DFT results

Within PET-OMAD-S (machine-learned potential), neutral Be on the Ta site (BeTa) in Ta₂Be (I4/mcm) (24-atom cell, Ta-rich) is found to have a formation energy E_f of 2.06 eV.
A neutral missing Sb atom (VSb) in Nb₃Sb (Pm3̄n) (32-atom cell) was studied in GGA-PBEsol, where its DOS near E_F (about ±0.4 eV) equals 0.963 states/eV per atom.
Measurements on WCa3O6 (P21/c) find a = 5.54, b = 5.79 Å (powder XRD, on the paper's own axes). Within r²SCAN, WCa₃O₆ (P2₁/c) is found to have an a-axis length of 5.545 Å, a b-axis length of 5.834 Å, a lattice constant c of 9.719 Å, a density of 5.126 g cm⁻³, an avg. NN distance r_NN of 2.045 Å and a conventional-cell β of 124.5 °.
A neutral missing Hf atom (VHf) in HfBaS₃ (I4/mcm) (30-atom cell, from the pure elements) was studied in r²SCAN, where its formation energy E_f equals 9.59 eV.
In the lab, Sn3La (Pm-3m) shows a volume of 27.34 Å³/atom (diffraction). Within SevenNet-l3i5 (machine-learned potential), AuCu3-type Sn₃La is found to have a cell volume per atom of 27.9 Å³ per atom.
The (101̄0) surface plane of Ti₂Zr (P6/mmm) (4.0 Å film) was studied in EAM (force field), where its surface energy σ equals 1.49 J m⁻².
Within r2SCAN+D3(BJ)-ATM, the (010) surface plane of ZnBaF₄ (Cmc2₁) (21.8 Å film) is found to have a surface energy σ of 0.43 J m⁻².
Within GGA-PBE, a (100) film of Ga2O3 (about 12 Å thick) is found to have a calculated E_g^dir of 2.465 eV.
Within LDA, a sheet of CdCl2-type NiCl2 (R-3m) (3 layers) is found to have a maximum site-projected spin moment of 1.390 μ_B.
Ga₃ScO₆ (R3) was studied in GGA-PBE, where its one-third of the trace of the high-frequency dielectric tensor equals 4.591, its n_∞ (orientational average) equals 2.143 and its refractive index difference n_e − n_o equals -0.047.
FeNiSe2 (P-3m1) was studied in GGA-PBE, where its ΔE_f equals -0.08 eV/atom.
Within LDA, the (112̄0) surface plane of CoRh (P6̄m2) (7.9 Å film) is found to have a DOS near E_F (about ±0.2 eV) of 1.795 states/eV per atom, a spin polarisation in the vicinity of the Fermi level of -18.94 % and a maximum site-projected spin moment of 1.845 μ_B.
A sheet of VCrO2Cl2 (Pmm2) (2 layers) was studied in LDA+U (remark: doubtful), where its electron affinity (EA) equals 5.53 eV.
ordered BaSe₀.₅S₁.₅ (P1) was studied in MS2 (remark: doubtful: it includes the strain energy of another functional's geometry), where its BaS₂–BaSe₂ mixing energy (C2/c endmembers as reference) equals 7.865 meV atom⁻¹.
ordered Zn₀.₂₅Cd₀.₇₅O (P4̄3m) was studied in GGA-PBE, where its ΔE_f equals -1.07 eV/atom.
ordered MoSe₀.₅S₁.₅ (Cm) was studied in MACE-MPA-0+D3(BJ) (machine-learned potential), where its cell volume per atom equals 18.3 Å³ per atom.
The (112̄0) surface plane of SnPb₂S₂Se (P3m1) (8.5 Å film) was studied in LDA, where its electron affinity (EA) equals 3.75 eV.
In5GaSb3As3 (Cm) was studied in r²SCAN, where its In₅GaAs₆–In₅GaSb₆ mixing energy (Cm endmembers as reference) equals 17.40 meV atom⁻¹.
Si substituting for P in In2PN (P-4m2) (1 in 8) was studied in GGA-PBE (remark: doubtful), where its net spin magnetic moment per cell equals 0.258 μ_B and its maximum site-projected spin moment equals 0.043 μ_B.
ZnCd3As8 (C222) was studied in GGA-PBEsol, where its density equals 5.877 g cm⁻³, its avg. NN distance r_NN equals 2.510 Å, its a-axis length equals 10.98 Å, its b-axis length equals 11.25 Å, its lattice constant c equals 4.583 Å and its average distance between Cd and its 4 nearest neighbours equals 2.688 Å.
Within revPBE, YGaO3 (R-3c) is found to have an average electron effective mass of 0.53 m₀.
A two-dimensional crystal of ordered Hf₀.₅Zr₀.₅SnTe₄ was studied in LDA, where its a-axis length equals 3.870 Å, its b-axis length equals 7.064 Å, its avg. NN distance r_NN equals 2.856 Å, its vertical distance between the top and bottom atoms equals 3.534 Å, its average distance between Zr and its 6 nearest neighbours equals 2.859 Å and its average distance between Hf and its 6 nearest neighbours equals 2.838 Å.
The (100) surface plane of CuSe₂ (Pnnm) (10.0 Å film) was studied in r2SCAN+rVV10, where its DOS near E_F (about ±0.2 eV) equals 0.560 states/eV per atom.
Within PET-OMat-S (machine-learned potential), Ni₃Co₃Fe₂ (Pmmm) is found to have a ΔE_f of -0.05 eV/atom.